Simulation summary

compound; space group; system; theory; result; expt.
chromium diboride; P63/mmc; -; GGA-PBEsol; "density 5.316 g/cm³; mean distance to the nearest neighbour 1.849 Å; lattice constant a 2.893 Å; lattice constant c 12.69 Å; mean distance from the Cr site to its 10 nearest neighbours 2.182 Å"; CrB2 (P6/mmm): density = 5.22 g/cm³ (pycnometry)
B2 NiMn; Pm-3m; -; GGA-PBEsol; "density 7.987 g/cm³; mean distance to the nearest neighbour 2.485 Å; lattice constant a 2.869 Å; mean distance from the Mn site to its 12 nearest neighbours 2.613 Å"; a = 2.97 Å (β, cubic, powder, precipitate isolated from aged Fe-Ni-Mn martensite, X-ray diffraction)
ZrNbCSi; R3m; -; GGA-PBE; "density 6.139 g/cm³; mean distance to the nearest neighbour 2.361 Å; lattice constant a 3.246 Å; lattice constant c 19.94 Å; mean distance from the Zr site to its 3 nearest neighbours 2.287 Å"; -
InF3; Pm-3m; -1.2% biaxial strain in the (001) plane; r²SCAN; "density 4.095 g/cm³; mean distance to the nearest neighbour 2.055 Å; shortest distance from In to its first shell of neighbours 2.047 Å; longest distance from In to its first shell of neighbours 2.077 Å; strain normal to the (001) plane 0.255 %"; unstrained InF3 (hexagonal, R-3c): density = 4.39 g/cm³ (298 K)
erbium arsenide; F-43m; -; GGA-PBE; "density 5.907 g/cm³; mean distance to the nearest neighbour 2.807 Å; lattice constant a 6.482 Å; shortest distance from Er to another atom 2.807 Å"; -
VNb2N3; P-3m1; -; GGA-PBE; "density 7.617 g/cm³; mean distance to the nearest neighbour 2.148 Å; lattice constant a 3.059 Å; lattice constant c 15.00 Å; mean distance from the V site to its 6 nearest neighbours 2.102 Å"; -
TiCuNiAl; P4mm; -; GGA-PBEsol; "density 6.337 g/cm³; mean distance to the nearest neighbour 2.519 Å; lattice constant a 2.874 Å; lattice constant c 6.254 Å; mean distance from the Cu site to its 8 nearest neighbours 2.606 Å"; -
cubic strontium fluoride; -; -; GGA-PBEsol; "density 4.371 g/cm³; mean distance to the nearest neighbour 2.493 Å; lattice constant a 5.758 Å; mean distance from the Sr site to its 8 nearest neighbours 2.493 Å"; density = 4.277 g/cm³ (cubic, single crystal, 300 K), a = 5.8 Å
TaRuCN; P4/mmm; -; r²SCAN; "density 12.23 g/cm³; mean distance to the nearest neighbour 2.172 Å; lattice constant a 3.072 Å; lattice constant c 4.431 Å; mean distance from the Ru site to its 6 nearest neighbours 2.187 Å"; -
Au9InSnSb; P4mm; -; GGA-PBE; "density 15.08 g/cm³; mean distance to the nearest neighbour 2.984 Å; lattice constant a 4.219 Å; lattice constant c 13.16 Å; mean distance from the Au site to its 12 nearest neighbours 3.024 Å"; -
4H-silicon; -; -; GGA-PBE; "density 2.284 g/cm³; mean distance to the nearest neighbour 2.364 Å; lattice constant a 3.858 Å; lattice constant c 12.67 Å; mean distance from the Si site to its 4 nearest neighbours 2.367 Å"; "a = 3.837, c = 12.586 Å (4-layer polytype, synchrotron X-ray diffraction); Si (Fd-3m): density = 2.3 g/cm³ (298 K, rounded value)"
Sn2NCl; R-3m; -; GGA-PBE; "density 5.697 g/cm³; mean distance to the nearest neighbour 2.657 Å; lattice constant a 3.606 Å; lattice constant c 22.27 Å; mean distance from the Sn site to its 3 nearest neighbours 2.503 Å"; -
Pb3Se2Te; C2/c; -; GGA-PBE; "density 7.930 g/cm³; mean distance to the nearest neighbour 3.111 Å; lattice constant a 7.740 Å; lattice constant b 13.45 Å; lattice constant c 7.745 Å; β of the conventional cell 109.5 °"; -
CaIn2ZrO6; R32; -; r²SCAN; "density 5.809 g/cm³; mean distance to the nearest neighbour 2.070 Å; lattice constant a 5.726 Å; lattice constant c 13.80 Å; mean distance from the Ca site to its 3 nearest neighbours 2.224 Å"; -
HfHg2; Fd-3m; -; GGA-PBEsol; "density 15.37 g/cm³; mean distance to the nearest neighbour 2.970 Å; lattice constant a 7.943 Å; mean distance from the Hg site to its 6 nearest neighbours 2.808 Å"; -
CaCu2P2; I4/mmm; -; r²SCAN; "density 4.898 g/cm³; mean distance to the nearest neighbour 2.482 Å; lattice constant a 4.000 Å; lattice constant c 9.707 Å; mean distance from the Cu site to its 4 nearest neighbours 2.372 Å"; -
Ti2ZrWSi4; Pm; -; GGA-PBE; "density 6.534 g/cm³; mean distance to the nearest neighbour 2.506 Å; lattice constant a 5.046 Å; lattice constant b 3.719 Å; lattice constant c 6.544 Å; β of the conventional cell 91.39 °"; -
Na4SrSe2F2; P4/mmm; -; PBE+D3(BJ); "density 2.575 g/cm³; mean distance to the nearest neighbour 2.514 Å; lattice constant a 4.354 Å; lattice constant c 12.77 Å; mean distance from the Se site to its first shell of neighbours 2.891 Å"; -
Cd3SSe2; Immm; -; GGA-PBE; "density 6.443 g/cm³; mean distance to the nearest neighbour 2.793 Å; lattice constant a 3.986 Å; lattice constant b 5.667 Å; lattice constant c 12.03 Å; mean distance from the Cd site to its 6 nearest neighbours 2.830 Å"; -
GeBiSbSe4; I-4m2; -; GGA-PBE; "density 6.227 g/cm³; mean distance to the nearest neighbour 2.864 Å; lattice constant a 5.806 Å; lattice constant c 11.38 Å; mean distance from the Se site to its first shell of neighbours 2.894 Å"; -
KLiO; F-43m; -; GGA-PBE; "density 2.058 g/cm³; mean distance to the nearest neighbour 2.533 Å; lattice constant a 5.850 Å; mean distance from the Li site to its 4 nearest neighbours 2.533 Å"; -
TaPI; P-6m2; P-6m2 order with 35% unlike pairs; r2SCAN+D3(BJ); "density 8.087 g/cm³; mean distance to the nearest neighbour 2.621 Å; lattice constant a 3.636 Å; lattice constant c 24.31 Å"; -
CaYPS; P4/mmm; -; GGA-PBEsol; "density 3.604 g/cm³; mean distance to the nearest neighbour 2.801 Å; lattice constant a 3.961 Å; lattice constant c 5.639 Å; mean distance from the P site to its 6 nearest neighbours 2.807 Å"; -
Hf2GeNbO8; Amm2; -; GGA-PBEsol; "density 8.327 g/cm³; mean distance to the nearest neighbour 2.009 Å; lattice constant a 3.549 Å; lattice constant b 7.068 Å; lattice constant c 10.35 Å; mean distance from the Ge site to its 8 nearest neighbours 2.269 Å"; -